First-principles data

GaAl2P3 [I-4m2] | r2SCAN | lattice constant a: 3.868 Å | lattice constant c: 16.37 Å | density: 2.937 g/cm³ | mean distance to the nearest neighbour: 2.366 Å
orthorhombic Ti5Cu [Cmmm] | HSE06 (remark: without LO-TO splitting) | highest zone-center phonon frequency: 281 cm-1
rhombohedral Hg4S2SeTe [R3m] | SCAN (remark: doubtful: it includes the strain energy of another functional's geometry) | formation energy: -0.15 eV/atom
orthorhombic GaAlN2 [Pmmn], shear strain of +4.5% between the [010] and [001] directions | r2SCAN | energy relative to the unstrained cell: 15.51 meV/atom | shear stress: 12.49 GPa
Cr3Si-type Nb3Si, -0.5% strain applied along the [110] axis | HSE06 (remark: doubtful: the cells may differ in a second way, such as a distortion that only some of them made, so their differences needn't come from the stated change) | volume: 16.4 Å³/atom; vs observed: unstrained Nb3Si (Pm-3m): volume 18.79 Å³/atom (diffraction)
orthorhombic La2PtGe3 [Imm2] | PBEsol | lowest optical phonon at the zone centre (negative if imaginary): 13.05 cm⁻¹
tetragonal Ir3PtSi4 [P4/mmm] | HSE06 (remark: doubtful: it includes the strain energy of another functional's geometry) | formation energy: -0.37 eV/atom
orthorhombic La3Y3Zn3Al2Ga [Imm2] | r2SCAN | formation energy: -0.43 eV/atom
Mg2LaZnP3 [P63/mmc] | HSE06 | calculated smallest direct gap: 2.046 eV | hole mass (harmonic mean over directions): 0.299 m_e | shear modulus (Hill average): 39.94 GPa | Young's modulus (Hill average): 100.2 GPa | elastic constant C11: 139.6 GPa | elastic constant C12: 41.02 GPa
MgZn4O5 [I-4] | PBEsol | volume: 11.8 Å³/atom
triclinic RbScGeBr5Cl [P1] | PBEsol | mean electronic relative permittivity: 3.707 | long-wavelength refractive index (mean over directions): 1.925
AgTi4 [I4/mmm], +4.5% shear strain between [100] and [001] | HISS (remark: without LO-TO splitting) | highest zone-center phonon frequency: 283 cm-1